Lattice constant a: calculated and measured

KMgSb (P4/nmm)
- lab: 4.812 Å (diffraction)
- calculated, GGA-PBE: 4.84 Å
- calculated, LDA: 4.72 Å
- calculated, GGA-PBEsol: 4.781 Å
- calculated, r²SCAN: 4.821 Å

Fe2TlSe2 (I4/mmm)
- lab: 3.89 Å
- calculated, GGA-PBEsol: 3.607 Å

RhGa3 (P42/mnm)
- lab: 6.481 Å (powder XRD)
- calculated, PBE0: 6.481 Å
- calculated, GGA-PBE: 6.548 Å
- calculated, r²SCAN: 6.482 Å
- calculated, HSE: 6.483 Å
- calculated, LDA: 6.402 Å

YbNi4B (P6/mmm)
- lab: 4.956 Å (298 K)
- lab: 4.935 Å (298 K)
- lab: 4.938 Å (298 K)
- calculated, GGA-PBEsol: 4.908 Å

cubic double perovskite Ba2ZnReO6
- lab: 8.106 Å (300 K, synchrotron X-ray powder diffraction)
- lab: 8.115 Å (295 K, powder X-ray diffraction)
- lab: 8.09 Å (90 K, synchrotron X-ray powder diffraction)
- calculated, GGA-PBE: 8.184 Å
- calculated, r²SCAN: 8.1 Å

L12 Ag3In
- lab: 4.144 Å (diffraction)
- calculated, r²SCAN: 4.188 Å
- calculated, GGA-PBE: 4.236 Å
- calculated, GGA-PBEsol: 4.138 Å

MgDy (Pm-3m)
- lab: 3.786 Å (diffraction)
- lab: 3.767 Å (cubic)
- lab: 3.784 Å (CsCl type)
- calculated, GGA-PBEsol: 3.771 Å

V3Fe3C (Fd-3m)
- lab: 10.877 Å (eta (filled Ti2Ni type))
- lab: 10.897 Å (η carbide, Fe3W3C type, X-ray diffraction)
- calculated, GGA-PBE: 10.76 Å

RbWF6 (R-3)
- lab: 7.72 Å (powder X-ray diffraction)
- calculated, r²SCAN: 7.598 Å

scheelite-type BaMoO4 (I41/a)
- lab: 5.62 Å (scheelite, X-ray diffraction)
- lab: 5.608 Å (tetragonal, solid-state reaction at 900 C for 15 h, powder XRD)
- lab: 5.56 Å (scheelite)
- calculated, LDA: 5.515 Å
- calculated, HSE: 5.622 Å
- calculated, GGA-PBEsol: 5.576 Å
- calculated, r²SCAN: 5.616 Å
- calculated, PBE0: 5.62 Å

LuCu2Si2 (I4/mmm)
- lab: 3.907 Å (ThCr2Si2 type, powder, 300 K, X-ray diffraction)
- calculated, r²SCAN: 3.885 Å
- calculated, GGA-PBEsol: 3.864 Å

CoTe (P63/mmc)
- lab: 3.886 Å (NiAs type)
- lab: 3.89 Å (NiAs type, nominal composition)
- lab: 3.9 Å (NiAs type (B8))
- calculated, r²SCAN: 3.865 Å
- calculated, GGA-PBE: 3.911 Å
- calculated, GGA-PBEsol: 3.852 Å

B20 ReSi
- lab: 4.775 Å (FeSi type)
- lab: 4.774 Å
- calculated, PBE0: 4.754 Å
- calculated, r²SCAN: 4.768 Å
- calculated, revPBE: 4.811 Å
- calculated, GGA-PBEsol: 4.764 Å
- calculated, LDA: 4.733 Å

SmPtSn (P-62m)
- lab: 7.501 Å (Guinier X-ray powder diffraction)
- calculated, GGA-PBEsol: 7.455 Å

L12 Ag3Mg
- lab: 4.109 Å (diffraction)
- calculated, GGA-PBE: 4.161 Å
- calculated, r²SCAN: 4.119 Å
- calculated, GGA-PBEsol: 4.079 Å

Ti3O (P-31c)
- lab: 5.15 Å (diffraction)
- calculated, r²SCAN: 5.133 Å